Simulation summary

Within rVV10, In4Se3S (#8) is found to have a V/N of 29.8 Å³/atom.
In4TeSeS2 (#160) was studied in HSE06+D3(BJ), where its V/N equals 28.0 Å³/atom.
Ga2Al5As4Sb3 (#160) was studied in PBEsol, where its V/N equals 25.4 Å³/atom.
Within PBEsol+U, BeCdZn2Te4 (R3m) is found to have a V/N of 27.7 Å³/atom.
WCuAl (#74) was studied in MACE-MPA-0 (machine-learned potential), where its V/N equals 13.6 Å³/atom.
Mg2SiSe4 (#227) (at 1.5 GPa) was studied in PET-OMAD-S (machine-learned potential), where its V/N equals 21.5 Å³/atom.
Within MS2, Ca4H3F5 (#215) is found to have a V/N of 13.5 Å³/atom.
GaAl3Sb4 (#160) was studied in r2SCAN, where its V/N equals 29.3 Å³/atom.
Within AM05, AlInS3 (#9) is found to have a V/N of 27.1 Å³/atom.
ZnAl2SiN4 (#6) was studied in PET-MAD-S 1.6+D3(BJ) (machine-learned potential), where its V/N equals 10.3 Å³/atom.
Within HSE06, TiIrCu (#63) (at 5 GPa) is found to have a V/N of 13.6 Å³/atom.
InPS4 (I-4) (+0.5% uniaxial strain along [001]) was studied in LDA, where its V/N equals 22.5 Å³/atom. In the lab, unstrained InPS4 (I-4) shows a volume of 23.87 Å³/atom (diffraction).
Within PBEsol, ZrHfRu (#107) is found to have a V/N of 18.2 Å³/atom.
BaMgPO4F (#15) was studied in SevenNet-0+D3(BJ) (machine-learned potential), where its V/N equals 13.5 Å³/atom.
In4Al2PSb5 (#156) (+1.5% biaxial strain in the (0001) plane) was studied in r2SCAN+SOC, where its V/N equals 32.3 Å³/atom.
AgCuAl2 (I-4m2) was studied in HSEsol, where its V/N equals 14.8 Å³/atom.